When InAg$_{2}$Y [No. 225] is calculated with LDA, the average volume per atom is 19.6 Å3/atom. When it is measured, the volume is 20.66 Å³/atom (diffraction). We ran PBEsol on Al$_{3}$Ru$_{4}$Si [No. 229] and found that its calculated density is 8.278 g/cc, its mean nearest-neighbour (NN) spacing is 2.557 angstrom, its cell parameter a is 5.905 angstrom, its Al–neighbour distance averaged over the 8 closest atoms is 2.557 angstrom and its Si–neighbour distance averaged over the 8 closest atoms is 2.557 angstrom. When AgLaSb$_{2}$ [No. 129] is calculated with PET-OMAD-S (machine-learned potential), the c$_{44}$ is 25.43 GPa, the ν (Hill average) is 0.311, the polycrystalline P-wave velocity is 3.620 km/s, the transverse elastic wave velocity in the polycrystal is 1.896 km/s and the Debye characteristic temperature from elastic data is 214.6 K. Experiment gives it a Debye temperature of 260 K (layered tetragonal Sb-square-net structure, single crystal, calorimetric, relaxation calorimetry). When calcite (CaCO$_{3}$) (at 20 GPa) is calculated with r2SCAN+rVV10, the average volume per atom is 10.2 Å3/atom. In experiments on CaCO3 (R-3c) at ambient pressure, the volume is 12.27 Å³/atom (diffraction). When ZnHgBeTe$_{3}$ [No. 156] is calculated with PBEsol, the Debye characteristic temperature from elastic data is 200.9 K. When AlB2-type ScB$_{2}$ is calculated with r2SCAN, the average volume per atom is 10.1 Å3/atom. As measured, it has a volume of 10.08 Å³/atom (diffraction). We ran PBE on TaKS$_{3}$ [No. 221] and found that its N(E) within ~0.2 eV of E$_{F}$ is 0.339 states/eV per atom. We ran PBEsol on AlInP$_{2}$ [No. 156] (-1.6% biaxial strain in the (0001) plane) and found that its cell parameter a is 3.935 angstrom, its c-axis lattice parameter is 6.645 angstrom, its calculated density is 3.797 g/cc, its mean nearest-neighbour (NN) spacing is 2.398 angstrom, its shortest In–neighbor distance in the first coordination shell is 2.482 angstrom and its largest In–ligand distance in the first coordination shell is 2.541 angstrom. When AlB$_{2}$N$_{2}$P [No. 119] (-2.4% uniaxial strain along [100]) is calculated with PBEsol (remark: without LO-TO splitting), the highest optical phonon frequency at Γ is 953 1/cm. When Al$_{2}$ScInN$_{4}$ [No. 166] is calculated with PBE, the directional harmonic mean hole mass ⟨1/m$_{h}$*⟩⁻¹ is 0.683 m₀. We ran PBEsol on LiNa$_{7}$Se$_{4}$ [No. 215] and found that its enthalpy of formation is -1.05 eV/atom. When wurtzite BP [P63mc] (+1.6% biaxial strain in the (11-20) plane) is calculated with PBE0@PBE, the computed direct band gap is 4.065 eV. In the lab, BP (F-43m) shows a smallest direct gap of 4.25 eV (film, photo- and electroreflectance). We ran rSCAN on Au$_{2}$S [No. 224] and found that its electron effective mass m* is 0.26 m₀. We ran PW91 on antifluorite K$_{2}$Te and found that its average volume per atom is 45.8 Å3/atom. Experiment gives it a volume of 46.50 Å³/atom (diffraction). We ran PBEsol on γ-TiAl [P4/mmm] (+3% biaxial strain in the (001) plane) and found that its cell parameter a is 2.878 angstrom, its c-axis lattice parameter is 3.899 angstrom, its calculated density is 3.849 g/cc, its mean nearest-neighbour (NN) spacing is 2.818 angstrom, its shortest Al–neighbor distance in the first coordination shell is 2.818 angstrom and its largest Al–ligand distance in the first coordination shell is 2.878 angstrom. In the lab, TiAl (tetragonal P4/mmm) shows a = 2.831, c = 4.067 Å (phase in multiphase Ta-doped Ti-Al alloy, XRD Rietveld refinement). In the lab, unstrained TiAl (γ, P4/mmm) shows a density of 3.7 g/cm³. When Co$_{6}$WNb [No. 187] is calculated with PBEsol, the c$_{33}$ is 548.0 GPa, the c$_{44}$ is 130.0 GPa, the ν (Hill average) is 0.283, the polycrystalline P-wave velocity is 6.478 km/s, the transverse elastic wave velocity in the polycrystal is 3.565 km/s and the Debye characteristic temperature from elastic data is 526.9 K. When wurtzite InN [P63mc] (at 1.5 GPa) is calculated with PET-OMAD-S (machine-learned potential), the B$_{0}$ is 137 GPa. Experiment gives InN (wurtzite, P63mc) at ambient pressure a bulk modulus of 139 GPa (X-ray). We ran vdW-DF-C09 on Zn$_{2}$MgTe$_{3}$ [No. 119] and found that its enthalpy of formation is -0.43 eV/atom. When cubic BN is calculated with PET-OMAD-S (machine-learned potential), the H$_{V}$ (empirical estimate) is 50.90 GPa, the polycrystalline P-wave velocity is 15.20 km/s, the transverse elastic wave velocity in the polycrystal is 9.788 km/s and the Debye characteristic temperature from elastic data is 1775 K. In the lab, it shows a Vickers hardness of 63 GPa, a longitudinal speed of sound of 16000 m/s, or 16 km/s (zinc blende, orientational average, inelastic X-ray scattering), a transverse speed of sound of 11200 m/s, or 11.2 km/s (zinc blende, orientational average, inelastic X-ray scattering) and a Debye temperature of 1700 K (zincblende, derived from infrared spectrum, infrared spectroscopy). We ran PBE0 on zinc-blende CdS (at 0.5 GPa) and found that its computed direct band gap is 2.899 eV. As measured, CdS (zincblende, F-43m) at ambient pressure has a band gap of 2.53 eV (300 K, direct). When Li$_{3}$NaTe$_{2}$ [No. 224] is calculated with PBEsol, the computed energy gap is 2.50 eV. We ran HSE06@PBE on CdZn2Se3 [I-4m2] and found that its computed energy gap is 1.89 eV. We ran PET-MAD-S 1.6 (machine-learned potential) on GeSiC$_{2}$ [No. 115] (-0.5% uniaxial strain along [001]) and found that its E$_{strain}$ is 0.226 meV/atom and its uniaxial stress (tension positive) is -1.349 GPa. We ran PBEsol on zinc-blende AlSb and found that its polycrystalline shear modulus in the Voigt-Reuss-Hill approximation is 29.19 GPa, its Hill-averaged Young's modulus is 74.20 GPa, its c$_{11}$ is 80.97 GPa, its c$_{12}$ is 40.58 GPa and its c$_{44}$ is 37.36 GPa. When it is measured, the shear modulus is 33 GPa (polycrystal, 298 K), the Young's modulus is 83 GPa (polycrystal, 298 K), the C11 is 87.69 GPa (zinc blende, 300 K), the C12 is 44.29 GPa (sphalerite, 300 K, ultrasonic wave propagation) and the C44 is 41.6 GPa (300 K). We ran PET-OMAD-S (machine-learned potential) on Ni$_{2}$ZrSi$_{2}$ [No. 139] (remark: without LO-TO splitting) and found that its highest optical phonon frequency at Γ is 492 1/cm. We ran PBEsol+D3(BJ) on AlBPSb [No. 156] (at 3 GPa) and found that its electron effective mass m* is 0.26 m₀. When AgAuSn [R3m] is calculated with PBEsol, the lowest Γ-point phonon frequency excluding acoustic modes (imaginary reported as negative) is 60.03 1/cm. When B1 BaSe (-3% uniaxial strain along [111]) is calculated with PBE0, the computed direct band gap is 3.715 eV. In the lab, unstrained BaSe (NaCl type, Fm-3m) shows a smallest direct gap of 3.66 eV (single crystal, 2 K, direct gap at X point). We ran LDA on L21 AlCu$_{2}$Hf and found that its enthalpy of formation is -0.37 eV/atom. When WMoHfC$_{2}$ [No. 160] is calculated with MACE-MPA-0 (machine-learned potential), the polycrystalline shear modulus in the Voigt-Reuss-Hill approximation is 100.3 GPa, the Hill-averaged Young's modulus is 267.5 GPa, the c$_{11}$ is 430.9 GPa, the c$_{12}$ is 179.4 GPa, the c$_{13}$ is 189.7 GPa and the c$_{33}$ is 438.8 GPa. When RuWGe$_{2}$ [No. 225] is calculated with PET-MAD-S 1.6 (machine-learned potential), the lowest Γ-point phonon frequency excluding acoustic modes (imaginary reported as negative) is 128.9 1/cm. When antifluorite K$_{2}$S is calculated with PBE, the average volume per atom is 34.3 Å3/atom. As measured, K2S (Fm-3m) has a volume of 33.65 Å³/atom (diffraction).